formula & space group & theory & K$_{0}$ [GPa] & lab value \\
\hline
orthorhombic B$_{3}$CuIr$_{4}$ & Pmmm, no. 47 & r²SCAN & 282 & - \\
tetragonal Ba$_{5}$InZn$_{4}$ & P4/mmm, no. 123 & r²SCAN & 23 & - \\
orthorhombic NiO$_{5}$Ti$_{2}$ & Cmcm, no. 63 & r2SCAN+U & 185 & - \\
Fe3PdAl4 & P2/m & r²SCAN & 132 & - \\
tetragonal Hf$_{2}$Ni$_{3}$Zn & P4mm, no. 99 & r²SCAN & 158 & - \\
perovskite GaGdO$_{3}$ & - & r²SCAN & 196 & - \\
Sc2ZnAl & Fm-3m & r²SCAN & 82 & - \\
rhombohedral Hf$_{3}$Se$_{8}$Ti & R-3m, no. 166 & r2SCAN+rVV10 & 34 & - \\
orthorhombic Al$_{5}$Ir$_{6}$Zn & Cmmm, no. 65 & r²SCAN & 250 & - \\
rhombohedral Mg$_{2}$Pd$_{2}$Sn$_{2}$Sr & R-3m, no. 166 & r²SCAN & 60 & - \\
SrIr2Ga2 & Fddd & r²SCAN & 99 & - \\
orthorhombic Co$_{3}$O$_{8}$V$_{2}$ & Cmc2$_{1}$, no. 36 & r2SCAN+U & 132 & Co3O8V2 (Cmce): bulk modulus = 122 GPa (powder, high-pressure X-ray diffraction to 9.3 GPa) \\
tetragonal BiCu$_{3}$S$_{4}$ & I-42m, no. 121 & r²SCAN & 75 & - \\
monoclinic GaIn$_{3}$Pt$_{2}$Sc$_{2}$ & Cm, no. 8 & r²SCAN & 111 & - \\
hexagonal Ca$_{2}$STe & P6$_{3}$/mmc, no. 194 & r2SCAN+rVV10 & 51 & - \\
cubic AgAuSb & F-43m, no. 216 & r²SCAN & 89 & - \\
orthorhombic O$_{3}$ScY & Imma, no. 74 & r²SCAN & 167 & - \\
cubic F$_{6}$NaRb$_{2}$Tl & Fm-3m, no. 225 & r²SCAN & 42 & - \\
Pt2P & Cmc21 & r²SCAN & 172 & - \\
Ba2FePtO6 & Fm-3m & r2SCAN+U & 163 & - \\
hexagonal Al$_{3}$CoNb$_{3}$Si$_{2}$ & P-62m, no. 189 & r²SCAN & 180 & - \\
CuPt2RhO6 & Cmmm & r²SCAN & 211 & - \\
CaPd2Ag & P4/mmm & r²SCAN & 97 & - \\
monoclinic AgBa$_{2}$Sn$_{2}$ & C2/m, no. 12 & r²SCAN & 30 & - \\